Calculated properties

At the DFT-LDA level, trigonal YScInN3 [P3m1] shows a C33 of 359.1 GPa and a C44 of 95.06 GPa.

At the GGA-PBEsol level, MgCdZnO3 [P3m1] shows a C33 of 218.3 GPa, a C44 of 24.92 GPa and a direction-averaged hole mass mh (harmonic mean) of 0.428 m₀.

At the DFT-LDA level, alpha-GeTe [R3m] shows a C33 of 63.00 GPa, a C44 of 45.10 GPa, a VRH Poisson's ratio of 0.202, a longitudinal sound speed in the polycrystalline material of 3.853 km/s, a speed of sound (shear waves, polycrystal) of 2.355 km/s and a Debye temperature from elastic constants of 262.2 K. In the lab, it shows a Poisson's ratio of 0.27 (resonant ultrasound spectroscopy at room temperature), a longitudinal speed of sound of 3437 m/s, a transverse speed of sound of 1.8 km/s (polycrystal, resonant ultrasound spectroscopy) and a Debye temperature of 166 K (calorimetric, from liquid-helium-range heat capacity).

At the GGA-PBEsol level, rhombohedral CsGeI3 [R3m] shows a C33 of 21.26 GPa, a C44 of 7.92 GPa, a VRH Poisson's ratio of 0.263, a longitudinal sound speed in the polycrystalline material of 2.392 km/s, a speed of sound (shear waves, polycrystal) of 1.357 km/s and a Debye temperature from elastic constants of 131.3 K.

At the r²SCAN level, LaAuSb2 [P4/nmm] shows a C33 of 91.36 GPa, a C44 of 18.30 GPa, a VRH Poisson's ratio of 0.337, a longitudinal sound speed in the polycrystalline material of 3.413 km/s, a speed of sound (shear waves, polycrystal) of 1.692 km/s and a Debye temperature from elastic constants of 189.7 K.

According to DFT-LDA, trigonal CdZnTe2 [P3m1] has a C33 of 94.07 GPa, a C44 of 15.96 GPa, a VRH Poisson's ratio of 0.327, a longitudinal sound speed in the polycrystalline material of 3.541 km/s, a speed of sound (shear waves, polycrystal) of 1.795 km/s and a Debye temperature from elastic constants of 192.0 K.

According to PBE+D3(BJ), rhombohedral Sc2Cl3Br3 [R3] has a C33 of 20.42 GPa, a C44 of 4.41 GPa and a VRH Poisson's ratio of 0.259.

According to DFT-LDA, YSc2GaN4 [P4/mmm] (on the lattice of YSc2InN4) has a C33 of 239.2 GPa, a C44 of 127.1 GPa, a VRH Poisson's ratio of 0.199, a longitudinal sound speed in the polycrystalline material of 7.679 km/s, a speed of sound (shear waves, polycrystal) of 4.708 km/s and a Debye temperature from elastic constants of 673.5 K.

According to GGA-PBEsol, tetragonal ScInN2 [P4/mmm] has a C33 of 310.9 GPa and a C44 of 129.2 GPa.

At the r²SCAN level, tetragonal ThPb2 [P4/nmm] shows a C33 of 103.7 GPa, a C44 of 2.77 GPa and a VRH Poisson's ratio of 0.386.

According to GGA-PBE, rhombohedral InGaS3 [R-3] has a C33 of 122.1 GPa, a C44 of 18.00 GPa, a VRH Poisson's ratio of 0.352, a longitudinal sound speed in the polycrystalline material of 4.929 km/s, a speed of sound (shear waves, polycrystal) of 2.354 km/s and a Debye temperature from elastic constants of 286.7 K.

At the rev-vdW-DF2 level, hexagonal WMoSe2Te2 [P-6m2] shows a C33 of 49.10 GPa and a C44 of 18.57 GPa.

According to GGA-PBEsol, ScAl3O6 [R-3] has a C33 of 306.1 GPa and a C44 of 80.57 GPa.

According to r²SCAN, trigonal InGaAlP3 [P3m1] (same cell size and shape as InGaAlAs3) has a C33 of 119.2 GPa, a C44 of 37.22 GPa, a VRH Poisson's ratio of 0.172, a longitudinal sound speed in the polycrystalline material of 5.527 km/s, a speed of sound (shear waves, polycrystal) of 3.480 km/s and a Debye temperature from elastic constants of 391.7 K.

At the GFN1-xTB (tight binding) level, trigonal WSSe [P-3m1] shows a C33 of 65.89 GPa, a C44 of 13.04 GPa and a VRH Poisson's ratio of 0.238.

According to GGA-PBE, AgInS2 [I-42d] (on the lattice of AgInSe2) has a C33 of 41.11 GPa, a C44 of 22.81 GPa, a VRH Poisson's ratio of 0.227, a longitudinal sound speed in the polycrystalline material of 3.307 km/s, a speed of sound (shear waves, polycrystal) of 1.965 km/s and a Debye temperature from elastic constants of 210.9 K. Experimentally, unstrained AgInS2 (chalcopyrite, I-42d) has a Debye temperature of 201 K.

At the r²SCAN level, tetragonal AlBAs2 [P-4m2] shows a C33 of 198.9 GPa, a C44 of 80.83 GPa, a VRH Poisson's ratio of 0.217, an empirical-model Hv of 10.32 GPa, a longitudinal sound speed in the polycrystalline material of 6.634 km/s and a speed of sound (shear waves, polycrystal) of 3.989 km/s.

According to GGA-PBE, trigonal YIn2N3 [P-3m1] (same cell size and shape as YSc2N3) has a C33 of 374.0 GPa, a C44 of 95.28 GPa, a VRH Poisson's ratio of 0.285, a longitudinal sound speed in the polycrystalline material of 6.820 km/s, a speed of sound (shear waves, polycrystal) of 3.738 km/s and a Debye temperature from elastic constants of 533.5 K.

According to GGA-PBEsol, rhombohedral InGaPSb [R3m] (pressure: 3 GPa) has a C33 of 132.6 GPa, a C44 of 26.21 GPa, a VRH Poisson's ratio of 0.307, a longitudinal sound speed in the polycrystalline material of 4.589 km/s, a speed of sound (shear waves, polycrystal) of 2.419 km/s and a Debye temperature from elastic constants of 272.9 K.

According to GGA-PBE, α-LiAlO2 [R-3m] has a C33 of 253.1 GPa, a C44 of 59.32 GPa, a VRH Poisson's ratio of 0.214, a longitudinal sound speed in the polycrystalline material of 9.135 km/s, a speed of sound (shear waves, polycrystal) of 5.510 km/s and a Debye temperature from elastic constants of 897.4 K. When LiAlO2 (phase not stated) is measured, the Debye temperature is 676 K (calorimetric, low-temperature heat capacity).

At the PBE+D3(BJ) level, hexagonal Ga2SeS [P-6m2] shows a C33 of 38.12 GPa, a C44 of 9.28 GPa and a VRH Poisson's ratio of 0.250.

At the GFN1-xTB (tight binding) level, hexagonal ZrMoS4 [P-6m2] (remark: doubtful: it relaxed to a cell whose proportions differ from the given one's by over 8%) shows a C33 of 76.65 GPa and a C44 of 7.19 GPa.

According to GGA-PBEsol, tetragonal GaAl2Sb3 [I-4m2] has a C33 of 80.34 GPa and a C44 of 37.37 GPa.

At the GGA-PBE level, tetragonal HfGeO4 [I4_1md] shows a C33 of 443.6 GPa, a C44 of 104.7 GPa, a VRH Poisson's ratio of 0.286, a longitudinal sound speed in the polycrystalline material of 6.499 km/s, a speed of sound (shear waves, polycrystal) of 3.555 km/s and a Debye temperature from elastic constants of 524.8 K.

According to PBE+D3(BJ), trigonal SnSSe [P-3m1] has a C33 of 30.32 GPa, a C44 of 11.07 GPa and a VRH Poisson's ratio of 0.246.

At the GGA-PBE level, tetragonal WO3 [P4/nmm] shows a C33 of 164.8 GPa, a C44 of 56.74 GPa, a VRH Poisson's ratio of 0.256, a longitudinal sound speed in the polycrystalline material of 6.421 km/s, a speed of sound (shear waves, polycrystal) of 3.679 km/s and a Debye temperature from elastic constants of 500.9 K. When WO3 (phase not stated) is measured, the Debye temperature is 380 K (1 to 55 K, calorimetric, heat capacity).

According to GGA-PBEsol, tetragonal SiGe [I-4m2] has a C33 of 135.9 GPa and a C44 of 67.90 GPa.

According to GGA-PBEsol, tetragonal HfZrS4 [I-4m2] has a C33 of 45.46 GPa, a C44 of 21.17 GPa, a VRH Poisson's ratio of 0.251, a longitudinal sound speed in the polycrystalline material of 4.609 km/s, a speed of sound (shear waves, polycrystal) of 2.656 km/s and a Debye temperature from elastic constants of 309.6 K.

At the GFN1-xTB (tight binding) level, hexagonal TiMoS4 [P-6m2] (remark: doubtful: it relaxed to a cell whose proportions differ from the given one's by over 8%) shows a C33 of 81.55 GPa and a C44 of 3.42 GPa.

At the GGA-PBE level, rhombohedral SrBaO2 [R-3m] (pressure: 4 GPa) shows a C33 of 154.4 GPa and a C44 of 52.50 GPa.

At the RPBE level, trigonal Cu2ScGaO4 [P-3m1] shows a C33 of 357.8 GPa, a C44 of 20.64 GPa, a VRH Poisson's ratio of 0.341, a longitudinal sound speed in the polycrystalline material of 6.073 km/s, a speed of sound (shear waves, polycrystal) of 2.983 km/s and a Debye temperature from elastic constants of 427.4 K.

According to GGA-PBEsol, trigonal MoSiC2 [P3m1] has a C33 of 461.0 GPa, a C44 of 74.06 GPa, a VRH Poisson's ratio of 0.304, a longitudinal sound speed in the polycrystalline material of 8.194 km/s, a speed of sound (shear waves, polycrystal) of 4.350 km/s and a Debye temperature from elastic constants of 641.6 K.